Computed values

Crystal, Space group, Functional, Volume [Å³ per atom], measured
AgTe2Se, I4/mmm, PBE, 26, -
Cu2SeO5, C2/m, MACE-MPA-0 (machine-learned potential), 13, -
gallium scandium aluminum nitride (Ga3Sc2AlN6), P31m, PBEsol, 12, -
magnesium zinc oxide (MgZnO2), I4_1/amd, rigid-ion Morse (force field), 9, -
Si5Ge2C, P-42m, PET-OMAD-S (machine-learned potential), 18, -
Mg2SnP2, P-4m2, r2SCAN, 21, -
Cd4SeTe3, Cm, MACE-MPA-0 (machine-learned potential), 35, -
cubic BZO, Pm-3m, PBEsol, 15, volume = 14.73 Å³/atom (diffraction)